r²SCAN gives La₆Mg₂₃P (Fm3̄m, No. 225) a formation energy from the elements of -0.25 eV atom⁻¹.
Measurements on Sr2YNbO6 (P21/c) find a band gap of 3.9 eV (powder, diffuse reflectance). HSE06 predicts that Sr2YNbO6 (P21/c) has a computed Eg (direct) of 4.92 eV and a computed electronic band gap Eg with SOC included of 4.88 eV.
r²SCAN predicts that CaLaGaO4 (Pnma) has an energy separation between the two highest valence bands of 0.00 eV.
r²SCAN gives CrPd6Ga (P4/mmm) an average volume per atom of 14.7 Å3/atom.
r2SCAN+rVV10 gives SrIn₂P₂ (P2₁/m, No. 11) an energy above the convex hull of 52 meV atom⁻¹, an atomization energy per atom of 3.60 eV atom⁻¹ and a ρ of 4.89 g/cm³.
HSE06 gives Ba₂Mn₂S₅ (C2/m, No. 12) a computed Eg (direct) of 0.82 eV.
r²SCAN gives CuAg2In2 (C2/c) a spectral reflectance R(λ) at 450 nm of 78 %, a spectral reflectance R(λ) at 550 nm of 80 %, a spectral reflectance R(λ) at 633 nm of 80 % and a spectral reflectance R(λ) at 650 nm of 80 %.
r²SCAN gives MgIn₆Ga₂ (Immm, No. 71) a real part ε1 of the complex permittivity for 633 nm light of -36 and an imaginary part of the dielectric constant at a wavelength of 633 nm of 18.
r²SCAN gives Nb₁₂P₇ (P6̄, No. 174) a Nb 4d electron count per atom (filled states) of 4.4, a DOS-weighted average of E − EF over occupied Nb 4d states of -2.90 eV, a P 3p electron count per atom (filled states) of 3.5 and a DOS-weighted average of E − EF over occupied P 3p states of -4.89 eV.
r2SCAN+rVV10 predicts that hexagonal ZnIn2S4 (P-3m1) has an effective mass of electrons of 0.27 m_0.
r²SCAN predicts that the 155Gd Mössbauer spectrum of GdSc(BO₃)₂ (R3̄, No. 148) has a δ(Gd) relative to the SmPd₃ source of 0.52 mm/s, a Gd quadrupole interaction eQV_zz of -4.48 mm/s, a Vzz(Gd) of -10.2 ×10²¹ V/m² and a quadrupole asymmetry parameter for gadolinium of 0.00.
r²SCAN gives YSn₃ (Cmcm, No. 63) a computed electronic band gap Eg with SOC included of 0.00 eV.